[LDA] rocksalt AlP (#225): electronic density of states at the Fermi level N(EF) = 0.352 states/eV per atom, mean magnitude of the group velocity on the Fermi surface = 6.528 10⁵ m/s
[PBEsol+SOC] InC (#225), using the InN cell parameters: calculated E_gap = 0.00 eV
[r²SCAN] ordered W0.5Mo0.5N (#9): shortest center-to-vertex distance in the Mo coordination polyhedron = 2.137 Å, longest Mo bond length in the first coordination shell = 2.261 Å
[r²SCAN] TaVS5 (#25), at a pressure of 9 GPa: density of states within about 0.4 eV of the Fermi energy = 0.442 states/eV per atom, spin polarization near the Fermi level = 26.30 %, maximum local spin moment = 0.678 μB
[optB88-vdW] Sn4S2TeSe (Pm), -2.4% biaxial strain in the (001) plane: electron effective mass m* = 0.30 mₑ
[r²SCAN] Ta3N5 (#44), (001)-plane biaxial strain: -3%: electron effective mass m* = 1.03 mₑ
[GFN1-xTB (tight binding)] NbTi3O8 (P2/m), -0.5% biaxial strain in the (010) plane: density of states within about 0.4 eV of the Fermi energy = 0.344 states/eV per atom, energy relative to the unstrained structure = 0.403 meV per atom, average of the two in-plane principal stresses (tension taken as positive) = -1.236 GPa
[LDA] TaV2W3 (#65), [100] axis strained uniaxially by -1.5%: density of states within about 0.2 eV of the Fermi energy = 0.758 states/eV per atom, energy relative to the unstrained structure = 2.790 meV per atom, uniaxial stress (tension positive) = -4.297 GPa
[rigid-ion Morse (force field)] Ca2Zn3O5 (R3m): V/N = 14.2 Å3/atom
[LDA] RuNiGaAl (#99), (001)-plane biaxial strain: -2%: density of states within about 0.2 eV of the Fermi energy = 0.348 states/eV per atom, mean magnitude of the group velocity on the Fermi surface = 5.434 10⁵ m/s, energy relative to the unstrained structure = 10.79 meV per atom, average of the two in-plane principal stresses (tension taken as positive) = -6.865 GPa
[r²SCAN] Ge2Si3C3Sn2 (#160): density of states within about 0.2 eV of the Fermi energy = 0.075 states/eV per atom
[CHGNet 0.3.0 (machine-learned potential)] cubic Rb2S, at a pressure of 2 GPa: V/N = 36.2 Å3/atom; vs measured: Rb2S (Fm-3m) at ambient pressure: volume 37.31 Å³/atom (diffraction)
[GGA-PBE] CuPt-ordered In0.5Ga0.5Sb, (0001)-plane biaxial strain: -2.4%: lattice constant a = 4.437 Å, unit cell dimension c = 22.58 Å, density = 5.538 g/cm^3, ⟨dNN⟩ = 2.717 Å, shortest center-to-vertex distance in the Sb coordination polyhedron = 2.685 Å, longest Sb bond length in the first coordination shell = 2.860 Å
[PET-OMat-S (machine-learned potential)] Fe3Ni4Hg (Pmmm): compression modulus = 117 GPa
[AM05] ordered Ga0.5Al0.5N (#156): enthalpy of formation = -1.10 eV/atom
[HSE03] Sn2SSe, sheet, on the lattice of Pb2SSe (remark: doubtful: the k-points may have missed a band edge, or a crossing of bands): calculated smallest valence-to-conduction band gap at the same k-point = 1.404 eV
[PET-OMat-S (machine-learned potential)] ZrN (#187): total energy with respect to the NaCl-type structure = 382.7 meV per atom
[r²SCAN] ordered MoSe1.5Te0.5, 2D form (remark: doubtful): CBM depth below vacuum = 3.77 eV
[LAK] CsCl-type MgAu, at a pressure of 8 GPa: density of states within about 0.2 eV of the Fermi energy = 0.247 states/eV per atom, mean magnitude of the group velocity on the Fermi surface = 13.99 10⁵ m/s
[PBE+D3(BJ)] B4N3Sb (#44): density = 3.198 g/cm^3, ⟨dNN⟩ = 1.493 Å, lattice constant a = 2.648 Å, b-axis length = 12.89 Å, unit cell dimension c = 6.298 Å, average nearest-neighbor distance at the 3-coordinate Sb site = 2.320 Å
[rVV10] L11 PtCu (R-3m), at 12 GPa: V/N = 13.5 Å3/atom
[revPBE] cubic BaTiO3 (Pm-3m), -3.6% uniaxial strain along [111]: calculated E_gap = 1.56 eV; vs measured: unstrained BaTiO3 (Pm-3m): band gap 3.41 eV (thermal gap from high-temperature equilibrium conductivity (above 600 C), conductivity minimum vs PO2)
[MACE-MPA-0 (machine-learned potential)] ScYGa2N4 (#160): softest optical mode frequency at q = 0 (negative if unstable) = -137.6 1/cm
[MACE-MPA-0+D3(BJ) (machine-learned potential)] MgCdZn2O4 (#156): V/N = 13.1 Å3/atom
[GGA-PBE] Si2CGe (#156), (0001)-plane biaxial strain: -1.5%: εzz (z normal to the (0001) plane) = 0.557 %
[PBE0] ordered CoGe0.25Si0.75 (#146) (remark: doubtful: the step to a band edge, which was taken from another method's bands, may not hold here): calculated smallest valence-to-conduction band gap at the same k-point = 0.717 eV
[LDA] VSnSSe3 (#156), using the VPtSSe3 cell parameters: density of states within about 0.2 eV of the Fermi energy = 0.518 states/eV per atom, spin polarization near the Fermi level = 74.69 %, maximum local spin moment = 1.301 μB
[SevenNet-0 (machine-learned potential)] Nb3VO8 (#65) (remark: not the ground state): compression modulus = 185 GPa
[r²SCAN] WIr3O8 (#10): enthalpy of formation = -1.22 eV/atom
[vdW-DF-C09] Li2TaSbO6 (R3): V/N = 10.6 Å3/atom
[CHGNet 0.3.0 (machine-learned potential)] ordered Ge0.5Sn0.5 (#225): polycrystalline P-wave velocity = 3.413 km s⁻¹, polycrystalline transverse sound velocity = 1.337 km s⁻¹, Debye temperature from elastic constants = 153.8 K
[GGA-PBE] Pt2Ni2GeSi (#8) (remark: doubtful: it includes the strain energy of another functional's geometry): enthalpy of formation = -0.39 eV/atom